DFT results

Br5ClCsSbZn in P1 by r²SCAN (remark: doubtful) → electron effective mass 1.15 m_e
In9Mo2Nb in Fmmm by PBEsol → formation energy 0.19 eV/atom
Ir3Y2Zr in P-3m1 by PET-OMat-S (machine-learned potential) (remark: without LO-TO splitting) → highest zone-center phonon 194 cm-1
Fr2Rb6SeTe3 in Fmm2 by r²SCAN → formation energy -1.20 eV/atom
Ga2BiSbSe4Te2 in Cm by HSE06+D3(BJ) → formation energy -0.35 eV/atom
CaO4Y2 in Cmcm by r²SCAN (remark: without LO-TO splitting) → highest zone-center phonon 603 cm-1
FrRb2TaO4 in I-42m, +2% biaxial strain in the (001) plane, other dimensions held by PBEsol → lowest optical phonon at the zone centre (negative if imaginary) -31.36 cm⁻¹, mean electronic relative permittivity 2.850, long-wavelength refractive index (mean over directions) 1.688, birefringence (extraordinary less ordinary index) 0.003
CrSi2 in P6422 by HSE06 → volume 11.4 Å³/atom [experiment: volume 12.02 Å³/atom (diffraction)]